Simulation summary

Calculations on HfMoN2 (space group P-3m1) with MACE-MPA-0 (machine-learned potential) yield an elastic stiffness constant C44 of 126.9 GPa, a Voigt-Reuss-Hill Poisson ratio ν_VRH of 0.306, a polycrystalline longitudinal elastic wave velocity vl of 6.100 km/s, a transverse wave speed cT in a polycrystalline solid of 3.225 km/s and a Debye temperature ΘD from the average sound velocity of 478.8 K.

With PBE+D3(BJ), we obtain for InAlSe3 (space group R-3c) (remark: doubtful: it includes the strain energy of another functional's geometry) a ΔEf of -0.52 eV/atom.

Calculations on ordered GaTe₀.₅Se₀.₅ (space group R3m) ((0001) biaxial strain, ε∥ = -2.25%, ε⊥ = 0) with PBEsol+D3 yield a strain energy of 9.523 meV atom⁻¹ and an average in-plane stress (tensile positive) of -2.686 GPa.

Calculations on cubic ReO3 (space group Pm-3m) with DFT-PBEsol (remark: doubtful) yield a unit cell dimension a of 3.768 Å. In experiments on it, a = 3.734 Å (simple cubic).

With DFT (r2SCAN), we obtain for BaSrHfZrO₆ (space group F4̄3m) a ΔEf of -3.60 eV/atom.

Calculations on MgSnO₃ (space group I4/mcm) with DFT-PBE yield a volume per atom of 12.2 Å³ per atom.

With PBE+D3(BJ), we obtain for Sb₂SSeTe (space group R3m) a ΔEf of -0.25 eV/atom.

Calculations on GeHf₂O₆ (space group C222) (at 0.5 GPa) with DFT-PBEsol (remark: doubtful) yield a hole effective mass (harmonic mean over directions) of 2.829 m_0.

With PET-OMAD-S (machine-learned potential), we obtain for a two-dimensional crystal of Ge₂NBr an average in-plane Young's modulus Y2D of 76.40 N/m.

With DFT-PBEsol, we obtain for rock-salt SrTe ((111) biaxial strain, ε = -2.4%) a volume per atom of 35.1 Å³ per atom.

With WC, we obtain for 3C-SiC (space group F4̄3m) a calculated minimum direct energy gap of 4.473 eV. In experiments on it, the smallest direct gap is 6.0 eV (3C, 298 K).

With r2SCAN+rVV10, we obtain for HfTi3Al2C2 (space group P3m1) (remark: doubtful: it includes the strain energy of another functional's geometry) a ΔEf of -0.80 eV/atom.

With SevenNet-l3i5 (machine-learned potential), we obtain for ordered Al₀.₅Ga₀.₅P (space group P4̄m2) an elastic stiffness constant C44 of 54.24 GPa, a Voigt-Reuss-Hill Poisson ratio ν_VRH of 0.283, a Vickers hardness predicted by an empirical model of 6.138 GPa, a polycrystalline longitudinal elastic wave velocity vl of 6.505 km/s, a transverse wave speed cT in a polycrystalline solid of 3.581 km/s and a Debye temperature ΘD from the average sound velocity of 432.2 K.

With MACE-MPA-0 (machine-learned potential), we obtain for CdMgGe₂O₆ (space group R3) a volume per atom of 10.9 Å³ per atom.

Calculations on BeZnSTe (space group Cm) ((001) biaxial strain, ε = -1.6%) with DFT (r2SCAN) yield a unit cell dimension a of 12.49 Å, a b-axis length of 3.840 Å, a c lattice constant of 6.899 Å, a density ρ of 4.760 g cm⁻³, a mean NN distance of 2.253 Å and a min. S–1NN distance of 2.104 Å.

Calculations on ordered CdSe₀.₂Te₀.₈ (space group R3m) ((0001) biaxial strain, ε = -3.6%) with DFT-PBEsol yield a strain energy of 21.31 meV atom⁻¹ and an average in-plane stress (tensile positive) of -2.817 GPa.

Calculations on ε-InSe (space group P-6m2) with PBE+D3(BJ) (remark: without LO-TO splitting) yield an ω_max(Γ) of 223 cm^-1. Measurements on it find a highest zone-centre phonon of 226 cm⁻¹ (Raman scattering).

With PBE+U, we obtain for NiO (space group R3̄m) a polycrystalline shear modulus in the Voigt-Reuss-Hill approximation of 105.4 GPa, a modulus of elasticity (Hill average) of 268.4 GPa, an elastic stiffness constant C11 of 335.5 GPa, an elastic stiffness constant C12 of 126.2 GPa, an elastic stiffness constant C13 of 132.9 GPa and an elastic stiffness constant C33 of 317.3 GPa. Experiment gives NiO (R-3m) a shear modulus of 89.5 GPa (trigonal, single crystal, 300 K, Hill average from single-crystal constants, ultrasonic pulse) and a Young's modulus of 231.9 GPa (single crystal, 298 K, Voigt-Reuss-Hill average of measured pseudocubic elastic constants).

Calculations on ordered RuSn₀.₅Si₀.₅ (space group P6̄m2) with DFT-PBEsol yield a volume per atom of 17.3 Å³ per atom.

With PBE+D3(BJ), we obtain for Nb₂Mo₂Se₅Te₃ (space group Pm) (under uniaxial strain of -0.8% in the [001] direction) a unit cell dimension a of 5.949 Å, a b-axis length of 3.428 Å, a c lattice constant of 12.92 Å, a density ρ of 7.280 g cm⁻³, a mean NN distance of 2.606 Å and a min. Mo–1NN distance of 2.541 Å.

Calculations on Hg2BeTe3 (space group P3m1) with DFT-PBEsol yield a volume per atom of 30.3 Å³ per atom.

Calculations on Li₃Ag (space group Fm3̄m) with MACE-MPA-0 (machine-learned potential) (remark: without LO-TO splitting) yield an ω_max(Γ) of 328 cm^-1.

Calculations on Mn₂Co₃Ni₃ (space group P4̄m2) with DFT-PBEsol yield a N(E) within ~0.2 eV of EF of 1.439 states/eV per atom, a spin polarisation in the vicinity of the Fermi level of 20.44 % and a maximum atom-resolved spin moment of 2.718 μ_B.

With r2SCAN+rVV10, we obtain for coccinite (HgI₂) ((001) biaxial strain, ε = +2.4%) a calculated band gap of 1.29 eV. When unstrained HgI2 (tetragonal, P42/nmc) is measured, the band gap is 2.13 eV (298 K).

Calculations on a two-dimensional crystal of Ti₂Sn₂TeS₃Se₄ (constrained to the Hf₂Sn₂TeS₃Se₄ lattice) with DFT-PBEsol (remark: doubtful) yield an ionization energy of 5.84 eV.

Calculations on a sheet of AlIn4GaTe3Se3 (+1.5% biaxial strain in its plane) with DFT (r2SCAN) yield an electron effective mass m* of 0.16 m_0.

Calculations on WCr₃O₁₂ (space group Pm) ((001) biaxial strain, ε = +1.2%) with rev-vdW-DF2 yield a longest Cr bond length in the first coordination shell of 1.594 Å and an out-of-plane strain normal to (001) of -1.637 %.

With DFT-PBE, we obtain for GaAlNAs (space group P3m1) ((0001) biaxial strain, ε∥ = +1.6%, ε⊥ = 0) a N(E) within ~0.2 eV of EF of 0.102 states/eV per atom.

Calculations on PdNiSn₂ (space group Pmn2₁) (constrained to the PdNiGe₂ lattice) with DFT-PBE yield a DOS at EF of 0.237 states/eV per atom.

Calculations on ordered AlAs₀.₅Sb₀.₅ (space group R3m) (shear strain of +6.75% between the [11̄00] and [0001] directions) with PET-OMAD-S (machine-learned potential) yield a strain energy of 9.639 meV atom⁻¹ and a shear component of the stress tensor of 1.720 GPa.

Calculations on GeSi3 (space group R3m) with GW (G0W0@PBE) yield a calculated band gap of 1.01 eV.

Calculations on In4AlAs2Sb3 (space group R3m) with DFT-PBEsol yield a ΔEf of -0.13 eV/atom.